Calculated properties

Task: estimate the PBEsol result for Sc2YN3 (P21/m).
Answer: mean atomic volume 12.2 A^3/atom

Task: estimate the r2SCAN result for SrLaO$_{4}$ (Cm) (+0.75% biaxial strain in the (100) plane).
Answer: mean atomic volume 16.2 A^3/atom

Q: What does PBEsol give for MgHg$_{3}$Te$_{4}$ (P-43m)?
A: The mean atomic volume is 34.2 A^3/atom.

Task: estimate the LDA result for ScCuZnAl (F-43m).
Answer: mean atomic volume 14.5 A^3/atom

Q: What does r2SCAN give for ZrCo$_{2}$Zn (Fm-3m)?
A: The mean atomic volume is 13.4 A^3/atom.

Q: What does PBEsol give for Y$_{4}$Zr$_{3}$TaAs$_{4}$ (C2/m)?
A: The mean atomic volume is 20.9 A^3/atom.

Q: What does rVV10 give for CuAgB$_{2}$O$_{4}$ (C2)?
A: The mean atomic volume is 11.9 A^3/atom.

Q: What does PBEsol give for GaAl2As3 (P3m1)?
A: The mean atomic volume is 22.8 A^3/atom.

Q: What does HSE06 give for RbN$_{3}$ (R-3m)?
A: The mean atomic volume is 24.0 A^3/atom.

Task: estimate the r2SCAN result for LaPtSb (P6$_{3}$mc).
Answer: mean atomic volume 25.5 A^3/atom

Q: What does r2SCAN+rVV10 give for Hf$_{2}$ZrS$_{3}$Te$_{3}$ (P3m1)?
A: The mean atomic volume is 26.4 A^3/atom.

Task: estimate the MACE-MPA-0 (machine-learned potential) result for TiMnGa$_{2}$ (P4/mmm).
Answer: mean atomic volume 14.7 A^3/atom

Task: estimate the LDA result for In3Ga2Bi2 (C2/m).
Answer: mean atomic volume 25.9 A^3/atom

Q: What does r2SCAN give for Cs$_{2}$WO$_{2}$S$_{2}$ (C2/c) (-1.5% biaxial strain in the (001) plane)?
A: The mean atomic volume is 28.7 A^3/atom.

Task: estimate the rVV10 result for HfSnS2Te2 (P3m1) (+2% uniaxial strain along [11-20]).
Answer: mean atomic volume 28.3 A^3/atom

Task: estimate the PBEsol+D3 result for CaMgSe$_{2}$ (P4/mmm) (-0.5% biaxial strain in the (100) plane).
Answer: mean atomic volume 22.5 A^3/atom

Task: estimate the r2SCAN result for AsNO (Cc).
Answer: mean atomic volume 14.9 A^3/atom

Task: estimate the PBEsol result for Ti$_{3}$Mo$_{2}$Cu (P4/mmm).
Answer: mean atomic volume 14.9 A^3/atom

Task: estimate the LDA result for AsSb$_{3}$Se$_{4}$Te$_{2}$ (Pm).
Answer: mean atomic volume 26.2 A^3/atom

Q: What does PET-OMAD-S (machine-learned potential) give for AuAgSe4 (P2/c)?
A: The mean atomic volume is 22.1 A^3/atom.

Q: What does r2SCAN give for Cu$_{2}$CrInO$_{4}$ (C2/m) (remark: not the ground state)?
A: The mean atomic volume is 12.3 A^3/atom.

Task: estimate the PBEsol result for MgScZnNi (F-43m).
Answer: mean atomic volume 15.7 A^3/atom

Q: What does PET-MAD-S 1.6 (machine-learned potential) give for BaAl$_{2}$S$_{4}$ (I422)?
A: The mean atomic volume is 25.8 A^3/atom.

Q: What does PET-OMAD-S (machine-learned potential) give for Ga$_{3}$NO$_{3}$ (R-3m)?
A: The mean atomic volume is 10.3 A^3/atom.

Q: What does LDA give for RuRh (P-6m2)?
A: The mean atomic volume is 13.2 A^3/atom.

Task: estimate the PET-OMAD-S (machine-learned potential) result for MgSnN$_{2}$ (I-42d).
Answer: mean atomic volume 14.0 A^3/atom

Q: What does r2SCAN+D3(BJ)-ATM give for MgGeP2 (I-42d) (+1% biaxial strain in the (100) plane)?
A: The mean atomic volume is 22.0 A^3/atom.

Q: What does rSCAN give for RbYS2 (R3m)?
A: The mean atomic volume is 27.4 A^3/atom.
In the lab, RbYS2 (R-3m) shows a volume of 26.95 Å³/atom (302 K, diffraction).

Task: estimate the LDA result for HfCo$_{3}$ (Pm-3m) (remark: doubtful).
Answer: mean atomic volume 11.7 A^3/atom

Q: What does PBEsol give for InB4P3As2 (R3m) (at 1.5 GPa)?
A: The mean atomic volume is 14.5 A^3/atom.

Task: estimate the PBEsol result for CuAu-ordered InCuS$_{2}$ (P-4m2).
Answer: mean atomic volume 20.8 A^3/atom
When InCuS2 (I-42d) is measured, the volume is 21.04 Å³/atom (diffraction).

Q: What does LDA give for Be$_{2}$CuAlTe$_{4}$ (I-42m) (at 4.5 GPa)?
A: The mean atomic volume is 22.5 A^3/atom.